First-principles data

V$_{2}$MoCu (P4/mmm) / MACE-MPA-0 (machine-learned potential) / formation enthalpy 0.1 eV per atom
ordered In$_{0.5}$Ga$_{0.5}$N (P2/m) / hybrid DFT (HSE06) / formation enthalpy 0.2 eV per atom
ordered Ga$_{0.6}$In$_{0.4}$Bi (I$\bar{4}$m2) / DFT (LDA) / formation enthalpy 0.0 eV per atom
Ga3BP4 (P-4m2) / DFT-PBEsol / formation enthalpy -0.3 eV per atom
Ti$_{3}$MoC$_{3}$N (Amm2) / DFT (r2SCAN) / formation enthalpy -1.0 eV per atom
KAgGa$_{2}$S$_{4}$ (I$\bar{4}$2m) / r2SCAN+D3(BJ) (remark: doubtful: it includes the strain energy of another functional's geometry) / formation enthalpy -0.8 eV per atom
Ba4SbAs (Cmcm) / rVV10 (remark: doubtful: it includes the strain energy of another functional's geometry) / formation enthalpy -0.9 eV per atom
AsSeCl (P2$_{1}$/m) / rev-vdW-DF2 / formation enthalpy -0.5 eV per atom
ordered Ga$_{0.2}$Al$_{0.8}$Sb (Imm2) / N12 / formation enthalpy 0.0 eV per atom
SbPTeSe2 (Cm) / rVV10 / formation enthalpy 0.0 eV per atom
AuInSn$_{2}$ (P4/mmm) / vdW-DF2 / formation enthalpy 0.0 eV per atom
ScCuPtSn (F$\bar{4}$3m) / DFT-PBEsol / formation enthalpy -0.7 eV per atom
WAl (I41/amd) / RPA@r2SCAN (remark: doubtful: it includes the strain energy of another functional's geometry) / formation enthalpy 0.0 eV per atom
α-NaAlO2 (R-3m) / RPA@r2SCAN / formation enthalpy -2.9 eV per atom; vs experiment: NaAlO2 (Pna21): formation enthalpy -1130 kJ/mol (298 K, thermochemical tables)
ordered In$_{0.2}$Al$_{0.8}$P (R3m) / DFT-PBEsol / formation enthalpy -0.5 eV per atom
In$_{2}$Ga$_{2}$BN$_{5}$ (I$\bar{4}$m2) / WC / formation enthalpy -0.3 eV per atom
Y$_{2}$ZrC$_{2}$N (C2/m) / DFT-PBEsol / formation enthalpy -0.8 eV per atom
RbAgBr$_{2}$ (R$\bar{3}$m) / DFT-PBEsol / formation enthalpy -1.1 eV per atom
zirconium disulphide (ZrS$_{2}$) (Fd$\bar{3}$m) / WC (remark: doubtful: it includes the strain energy of another functional's geometry) / formation enthalpy -1.7 eV per atom; vs experiment: ZrS2 (hexagonal, P-3m1): formation enthalpy -577.4 kJ/mol (298 K)
Ta$_{5}$Mo$_{2}$ (R$\bar{3}$m) / hybrid DFT (HSE06) / formation enthalpy -0.1 eV per atom
Tl$_{2}$PbI$_{4}$ (C2/m) / AM05 / formation enthalpy -0.8 eV per atom
ordered Sc$_{0.5}$Ga$_{0.5}$N (Pmc2$_{1}$) / vdW-DF-cx (remark: doubtful: it includes the strain energy of another functional's geometry) / formation enthalpy -1.4 eV per atom
MgCdAg2Sc2Te6 (P1) / MS0 / formation enthalpy -0.7 eV per atom
Lu2NS (P63/mmc) / PET-OMat-S (machine-learned potential) / formation enthalpy -1.9 eV per atom